compound & symmetry & system & method & remark & maximum zone-center phonon frequency (no LO-TO splitting) [cm^-1] & lab value \\
\hline
calcium gold copper phosphide Ca$_2$AuCuP$_2$ & P$\bar{6}$m2 & under biaxial strain of +1% in the (10$\bar{1}$0) plane, other dimensions fixed & HSE06 & without LO-TO splitting & 276 & - \\
AsBiCaO$_6$ & P312 & +0.5% (11$\bar{2}$0) biaxial strain & PBEsol & without LO-TO splitting & 636 & - \\
Cd4SnS5 & I4/mmm & - & r2SCAN & without LO-TO splitting & 268 & - \\
lithium niobium oxide Li$_3$NbO$_4$ & I4/mmm & at p = 1.5 GPa & r2SCAN & without LO-TO splitting & 701 & - \\
Ca2AlAsO6 & Fm-3m & - & r2SCAN & without LO-TO splitting & 887 & - \\
NaGaAs & C2/m & at 1.5 GPa & PBEsol & without LO-TO splitting & 266 & - \\
Li-Ag-Cu compound Li$_5$AgCu$_4$ & Cmmm & uniaxial strain ε = -2.25% along [100] & PBEsol & without LO-TO splitting & 456 & - \\
Re-Ga compound Re$_5$Ga & Cmmm & +1.5% (100) biaxial strain & r2SCAN & without LO-TO splitting & 206 & - \\
orthorhombic B$_2$Ru & - & [001], [100] shear strain component = +2.25% & HSE06 & without LO-TO splitting & 855 & - \\
magnesium cadmium zinc sulfide MgCd$_2$Zn$_2$S$_5$ & Imm2 & +1% (001) biaxial strain & HSE06 & without LO-TO splitting & 380 & - \\
AlN$_3$PSb$_3$ & P3m1 & in the unit cell of In$_3$AlN$_3$P & SevenNet-0 (machine-learned potential) & without LO-TO splitting & 600 & - \\
silver phosphide Ag$_3$P & Pmmn & - & r2SCAN & without LO-TO splitting & 189 & - \\
indium copper tin sulfide InCuSnS$_3$ & P2$_1$/m & - & HSE06 & without LO-TO splitting & 296 & - \\
Nb-V-Fe compound Nb$_2$V$_3$Fe & R$\bar{3}$m & +1.5% (0001) biaxial strain & PBEsol & without LO-TO splitting & 400 & - \\
Hf$_2$O$_5$Sc$_2$Se$_2$ & I4/mmm & - & r2SCAN+D3(BJ) & without LO-TO splitting & 862 & - \\
MgPb$_7$SSe$_7$ & P3m1 & - & r2SCAN & doubtful: the cells may differ in a second way, such as a distortion that only some of them made, so their differences needn't come from the stated change; without LO-TO splitting & 250 & - \\
wolframite-type MoNiO$_4$ & P2/c & uniaxial strain ε = +1.2% along [100] & PET-OMat-S (machine-learned potential) & not the ground state; without LO-TO splitting & 799 & unstrained MoNiO4 (P2/c): highest zone-centre phonon 852 cm⁻¹ (polycrystal, 295 K, Raman spectroscopy) \\
hexagonal SZn & - & - & r2SCAN & without LO-TO splitting & 339 & SZn (F-43m): highest zone-centre phonon 277 cm⁻¹ (Raman scattering at room temperature) \\
Co-Pd-Ni-In compound CoPdNi$_2$In & P3m1 & - & PBEsol & without LO-TO splitting & 276 & - \\
Cd$_3$STe$_2$ & Imm2 & -2% (001) biaxial strain & PBEsol & without LO-TO splitting & 268 & - \\
lithium uranium oxide Li$_2$UO$_4$ & I4/mmm & - & r2SCAN+D3(BJ) & without LO-TO splitting & 781 & - \\
HNZn$_2$ & R$\bar{3}$m & - & vdW-DF3-opt1 & without LO-TO splitting & 733 & - \\
GdTeSe2O & No. 129 & lattice fixed to that of LaTeSe2O & r2SCAN & without LO-TO splitting & 435 & - \\
Br$_2$CaCl$_4$SbTl & C2 & uniaxial strain ε = +3% along [001] & PBEsol & without LO-TO splitting & 238 & - \\
indium bismuth oxide InBiO$_3$ & R$\bar{3}$ & - & PBEsol & without LO-TO splitting & 532 & - \\
potassium sodium antimonide K$_2$NaSb & F$\bar{4}$3m & - & MACE-MPA-0 (machine-learned potential) & without LO-TO splitting & 137 & - \\
Zn5Se4Te & I-4m2 & -2% biaxial strain in the (100) plane & PET-OMAD-S+D3(BJ) (machine-learned potential) & without LO-TO splitting & 245 & - \\
rubidium aluminum indium iodide RbAlIn$_2$I$_6$ & R3 & - & MACE-MPA-0 (machine-learned potential) & without LO-TO splitting & 211 & - \\
rutile GeO$_2$ & - & - & B3LYP & without LO-TO splitting & 836 & highest zone-centre phonon 870 cm⁻¹ (rutile, B2g Raman) \\
Ga$_7$P$_5$Sb$_2$ & R3m & - & PBEsol & without LO-TO splitting & 361 & - \\
Hf-Nb-Bi compound Hf$_2$NbBi & P4/mmm & in the unit cell of Hf$_2$NbSb & PBEsol & without LO-TO splitting & 214 & - \\
Ti-Rh compound TiRh$_3$ & Pm$\bar{3}$m & uniaxial strain ε = +3% along [001] & r2SCAN & without LO-TO splitting & 217 & - \\